DFT results

Crystal; Space group; System; Theory; Remark; Result; measured
Cd2ZnWO6; P21/c; Hg substituting for Zn, 1 in 4; r2SCAN; -; substitutional energy 3.4 eV; -
PdAuIn₂; -; (110)-cut slab, about 12 Å thick, with Sb for the outermost In; mBEEF; doubtful; average DOS within approximately ±0.2 eV of the Fermi level 0.288 states/eV per atom; -
Ga3PSb2; Pmm2; Pb substituting for Ga (site 2 of 4), 1 in 12; r2SCAN; -; "unit-cell edge length a 4.258 Å; b-axis length 12.65 Å; lattice constant c 5.940 Å; mean dopant–neighbour distance over the 4 closest atoms 2.803 Å; ΔV_atom/V_atom 3.753 %"; -
B6P5Sb; Cm; -; HSE06; -; "calculated maximum bandgap in the neighbourhood of the Fermi energy 1.165 eV; calculated electronic gap between occupied and empty levels 1.165 eV"; -
wurtzite-derived BeSiN₂; -; Se_Be, 6.25% Se; HSE06; -; "unit-cell edge length a 5.005 Å; b-axis length 5.797 Å; lattice constant c 4.701 Å; mean dopant–neighbour distance over the 4 closest atoms 2.132 Å; ΔV_atom/V_atom 2.958 %"; -
Na2H4AlO4Cl; P4/nmm; neutral Al-on-Na antisite, 48-atom cell, from the pure elements; HSE06; doubtful: it includes the strain energy of another functional's geometry; formation enthalpy 5.4 eV; -
K₂MoO₂S₂; C2/c; neutral Moᵢ, 28-atom cell; PBEsol; -; "total magnetization of the cell 2 Bohr magnetons; largest local magnetic moment (spin contribution) 1.269 Bohr magnetons"; -
InGaNAs(010) surface; Cm; 7.4 Å film; PBEsol; -; electron affinity 4.4 eV; -
HfV2SnS8; Pm; sheet, 2 layers; rVV10; -; "average DOS within approximately ±0.2 eV of the Fermi level 0.433 states/eV per atom; near-E_F spin polarization 83.35 %; largest local magnetic moment (spin contribution) 1.023 Bohr magnetons"; -
FeSi-type RuSi; P213; -; HSE06; -; "calculated maximum bandgap in the neighbourhood of the Fermi energy 0.782 eV; calculated electronic gap between occupied and empty levels 0.782 eV"; band gap = 0.31 eV (activated resistivity)
ScHfPt₄Si₂; Amm2; neutral Hf_Pt (site 2 of 2), 32-atom cell; optB88-vdW; -; average DOS within approximately ±0.4 eV of the Fermi level 0.386 states/eV per atom; -
ZrV₄Ru₅; P4/mmm; -; HSE06; -; average DOS within approximately ±0.4 eV of the Fermi level 0.774 states/eV per atom; -